Simulation summary

Crystal, Space group, System, expt., Method, Remark, Result
ordered TiI0.5Cl0.5Br2, "Pm, #6", -, -, rVV10, doubtful: the gap is so narrow that the bands may be crossed or inverted, theoretical band gap E_g 0.03 eV
Bi2Te3-type In2Te3, -, -1.2% strain applied along the [0001] axis, -, r2SCAN meta-GGA, -, "near-Fermi-level density of states (DOS, window half-width ≈ 0.2 eV) 0.223 states/eV per atom"
Al1 Pt2, "Cmc2_1, #36", -, -, DFT (PBEsol), -, lowest optical phonon frequency at Γ (imaginary shown as negative) 50.49 cm^-1
In1 Pt1 Zr1, "F-43m, #216", -, -, MS2, -, "near-Fermi-level density of states (DOS, window half-width ≈ 0.2 eV) 1.919 states/eV per atom; average Fermi velocity 1.610 10⁵ m/s"
Cd1 Pb1 Se4 Sn2, "C2/m, #12", +3% (010) biaxial strain, -, r2SCAN meta-GGA, -, strain energy E_s 11.27 meV/atom; mean in-plane stress σ_∥ (positive = tensile) 2.030 GPa
Fe1 O1 Pd1 Te1, "P4/nmm, #129", at 1.5 GPa, -, N12-SX, -, theoretical band gap E_g 0.00 eV
Ti2Sn3S7Se3, P3m1, -1.5% uniaxial strain along [11-20], -, r2SCAN+D3(BJ), -, "strain energy E_s 2.038 meV/atom; σ (uniaxial, tension positive) -1.964 GPa"
Ni2 O4 Si1, "Fd-3m, #227", +3% (111) biaxial strain, "unstrained Ni2 O4 Si1 (Pnma): ordered moment 2.08 μB (for Ni, 2 K, neutron powder diffraction)", TPSS, -, maximum local spin moment 1.613 μB
O2 S1, "P4_2/mbc, #135", -, "O2 S1 (Aea2): volume 18.45 Å³/atom (143 K, diffraction)", CHGNet 0.3.0+D3(BJ) (machine-learned potential), -, volume per atom 13.8 Å^3/atom
Ba2 O3 Sr1, "Immm, #71", -, -, WC, -, CBM effective mass 0.47 m_e
Ag1 Au1 Cl6, "R-3, #148", -0.5% (0001) biaxial strain, -, N12, -, volume per atom 24.9 Å^3/atom
Hf1 N3 Sc2, "P-3m1, #164", -, -, DFT (PBEsol), without LO-TO splitting, highest optical phonon frequency at Γ 562 cm^-1